First-principles data

compound, space group, case, theory, remark, result, lab value
trigonal Li2HfN2, P-3m1, -, LDA, -, mean atomic volume 9.6 Å^3/atom, -
Sc3GeTe2, P-3m1, -, AM05, -, electronic DOS in a window of about ±0.2 eV centered on the Fermi energy 0.413 states/eV per atom, -
orthorhombic Ca2NiPtIn4, Amm2, -, r2SCAN, -, electronic DOS in a window of about ±0.2 eV centered on the Fermi energy 0.394 states/eV per atom, -
rhombohedral LaH2I, R-3m, -, TASK, -, hole conductivity effective mass (directional harmonic mean) 1.945 m₀, -
tetragonal ZnIn2SnP4, I-42m, -, PBEsol, doubtful, static dielectric constant κ 14.7, -
NiPtPd8Bi2, C2/m, at 1.5 GPa, PET-MAD-S 1.6 (machine-learned potential), -, lowest optical-branch frequency at the BZ center (negative for an imaginary mode) 65.14 cm⁻¹, -
orthorhombic TaPt2, Cmcm, -, optB88-vdW, -, electronic DOS in a window of about ±0.2 eV centered on the Fermi energy 0.421 states/eV per atom, -
orthorhombic Ag4Zn2InGa, Cmmm, -, r2SCAN, -, mean atomic volume 17.0 Å^3/atom, -
monoclinic Pb3Sn3Se2Te4, C2/m, -, SevenNet-0 (machine-learned potential), -, mean atomic volume 32.4 Å^3/atom, -
trigonal AlSnTe3, P-31m, -, r2SCAN, -, computed min. direct gap 1.063 eV, -
cubic ZnY3N, Pm-3m, lattice fixed to that of MgY3N, PBEsol, -, nearest-neighbor distance averaged over all atoms 2.611 Å; mean distance between the zinc site and the 12 closest atoms 3.410 Å, -
Sr4Sb2O, I4mm, +1.2% biaxial strain in the (001) plane, TM, doubtful, strain energy per atom 2.653 meV/atom; average in-plane stress (tensile positive) 1.178 GPa, -
rhombohedral Zr3Si3N8, R-3m, -, PBEsol, without LO-TO splitting, ω_max(Γ) 875 cm⁻¹, -
orthorhombic Sc5Cr, Cmmm, -, AM05, not the ground state, electronic DOS in a window of about ±0.2 eV centered on the Fermi energy 1.580 states/eV per atom; electron spin polarization in an energy window around E_F -13.81 %; largest local spin magnetic moment μ_spin 3.132 μB, -
orthorhombic CaMg2Se3, Immm, -, SG4, -, static dielectric constant κ 17.6, -
rhombohedral Y2ZnGeO6, R-3, -, HSE06, -, density 6.116 g cm⁻³; nearest-neighbor distance averaged over all atoms 1.971 Å; lattice constant a 5.469 Å; lattice parameter c 12.95 Å; mean distance between the yttrium site and the 3 closest atoms 2.214 Å, -
monoclinic Ga2Al4N3As3, Cm, +0.8% [100] uniaxial strain, PBEsol, -, longest N bond length in the first coordination shell 2.146 Å; mean ε_trans -0.246 %, -
monoclinic NO2, P21/c, at p = 4 GPa, r²SCAN+D3(BJ), without LO-TO splitting, ω_max(Γ) 1814 cm⁻¹, NO2 (Im-3) at ambient pressure: highest zone-centre phonon 1724 cm⁻¹ (Raman)
orthorhombic CdHgZn3S5, Imm2, -, PBEsol, doubtful, "average high-frequency dielectric constant 6.948; lattice thermal conductivity at 300 K, averaged over x, y and z 3.757 W m⁻¹ K⁻¹; directionally averaged lattice thermal conductivity at 300 K without isotope scattering 3.900 W m⁻¹ K⁻¹; static refractive index n(0) averaged over directions 2.636", -
hexagonal SnCo3Ge2, P6/mmm, -, LDA, -, electronic DOS in a window of about ±0.2 eV centered on the Fermi energy 0.380 states/eV per atom, -
half-Heusler YNiBi, F-43m, -, GW (G0W0 from PBEsol), -, computed min. direct gap 1.072 eV, -
orthorhombic In2Te, Cmcm, -, HSE06, -, mean atomic volume 31.1 Å^3/atom, -
Hf2Sn2Te5S3, P1, -, r²SCAN+D3(BJ), -, density 6.111 g cm⁻³; nearest-neighbor distance averaged over all atoms 2.617 Å; lattice constant a 6.750 Å; b-axis length 7.525 Å; lattice parameter c 7.935 Å; mean separation ⟨d⟩ between sulfur and its 3 closest neighbors 2.603 Å, -
tetragonal BaCaW2O8, I-4m2, lattice fixed to that of BaSrW2O8, HSE06, -, nearest-neighbor distance averaged over all atoms 1.919 Å; mean distance between the calcium site and the 8 closest atoms 2.687 Å, -